DFT results

revPBE gives Heusler Fe2VSn a formation energy of -0.01 eV atom⁻¹. r2SCAN+D4 gives jadarite NaLiHSiB3O8 a formation energy of -2.53 eV atom⁻¹. DFT-PBEsol gives NaBO2 (#167) a formation energy of -2.29 eV atom⁻¹. In the lab, it shows a formation enthalpy of -977 kJ/mol, or -2.531 eV/atom (298 K). optB88-vdW predicts that Nb5Ga3 (#140) has a formation energy of -0.30 eV atom⁻¹. Experiment gives it a formation enthalpy of -212 kJ/mol (give or take 0.018, by direct synthesis calorimetry). rev-vdW-DF2 predicts that Ca2Fe2O5 (Pnma) has a formation energy of -2.25 eV atom⁻¹. In experiments on Ca2Fe2O5 (Pnma), the formation enthalpy is -2130.1 kJ/mol (298 K). revTPSS gives K3Cr2P3S12 (#14) (remark: it relaxed far from the starting structure) a formation energy of -0.77 eV atom⁻¹. SCAN predicts that beta-Ba2TiO4 has a formation energy of -3.32 eV atom⁻¹. When it is measured, the formation enthalpy is -2243 kJ/mol (298 K). MS2 gives monoclinic CuO a formation energy of -0.67 eV atom⁻¹. Measurements on CuO (C2/c) find a formation enthalpy of -155.2 kJ/mol (monoclinic, 298 K).